Calculated properties

compound, symmetry, case, method, remark, highest phonon wavenumber at q = 0 (without LO–TO splitting) [1/cm], experiment
Ti2Ru3Bi2, #160, keeping the Ti2Ru3Sb2 lattice, HSE06, without LO-TO splitting, 286, -
Cs2RbRhCl6, #225, -, r2SCAN, without LO-TO splitting, 323, -
SnSi2, #119, under 2 GPa pressure, r2SCAN, without LO-TO splitting, 454, -
Ba2OsO6, #164, -, PBEsol, without LO-TO splitting, 794, -
Sn3As4, I-43d, -, PET-OMat-S (machine-learned potential), without LO-TO splitting, 216, -
Y8Si5C, #82, (001) in-plane biaxial strain of +1.2%, PBEsol, without LO-TO splitting, 341, -
h-BN, #194, uniaxially strained by -1.5% along [1-100], LDA, without LO-TO splitting, 1435, "unstrained BN (hexagonal, P63/mmc): highest zone-centre phonon = 1370 cm⁻¹ (Lorentz oscillator parameters from literature infrared data)"
CaSn2Se3, Immm, -, PET-OMat-S+D3(BJ) (machine-learned potential), without LO-TO splitting, 192, -
MgHg6Se5Te2, #160, (0001) in-plane biaxial strain of -2.4%, PBEsol, without LO-TO splitting, 310, -
MgAg2GeS4, #111, -, PET-OMAD-S (machine-learned potential), without LO-TO splitting, 352, -
CaAuAg, #44, -, LDA, without LO-TO splitting, 218, -
AuPS2, Pm, +1% biaxial strain in the (100) plane, HSE06+D3, without LO-TO splitting, 605, -
Pb3ZnS3Te, #6, -, r2SCAN, without LO-TO splitting, 270, -
moganite (SiO2), -, (100) in-plane biaxial strain of -1.5%, PBEsol, without LO-TO splitting, 1166, unstrained SiO2 (P42/mnm): highest zone-centre phonon = 966.2 cm⁻¹ (Raman)
Mg3IrAu2, #123, -, r2SCAN, without LO-TO splitting, 324, -
SrOCl, #12, keeping the CaOCl lattice, HSE06+D3, without LO-TO splitting, 970, -
V3Al, #123, "ε_biax = -2.4% in the (100) plane, all other strains zero", MACE-MPA-0 (machine-learned potential), without LO-TO splitting, 331, -
CaBi2SnO6, #146, -, r2SCAN, without LO-TO splitting, 622, -
CrSbF6, R-3, -, PBEsol+U, without LO-TO splitting, 543, -
LaScCS, R3m, -, HSE06, without LO-TO splitting, 491, -
In3Al3Sb2As4, #156, -, HSE06, without LO-TO splitting, 372, -
Al4AsSb3, P3m1, -, r2SCAN, without LO-TO splitting, 359, -
β-V2O5, P21/m, -, rVV10, without LO-TO splitting, 1045, "highest zone-centre phonon = 1017 cm⁻¹ (powder, Raman spectroscopy)"
Sc3ZnAl2, P4/mmm, -3% biaxial strain in the (110) plane, MACE-MPA-0 (machine-learned potential), without LO-TO splitting, 313, -
FrLaS2, #194, -, PET-MAD-S 1.6+D3(BJ) (machine-learned potential), without LO-TO splitting, 245, -
NaMgSbO4, #82, under 20 GPa pressure, PET-OMat-S (machine-learned potential), without LO-TO splitting, 743, -
VSe2, #186, keeping the VS2 lattice, r²SCAN+D3(BJ), without LO-TO splitting, 390, -
YRuSi, #129, -, HSE06, without LO-TO splitting, 361, -
Zr2Pt2GaP, #122, -, PET-OMat-S (machine-learned potential), without LO-TO splitting, 256, -
SnPb3STeSe2, Pmm2, -1% uniaxial strain along [100], r2SCAN, without LO-TO splitting, 197, -
A15 V3Ga, -, (001) in-plane biaxial strain of -1.5%, r2SCAN, without LO-TO splitting, 270, -
Ge5Pb3C6, Cm, -, PBEsol, without LO-TO splitting, 1578, -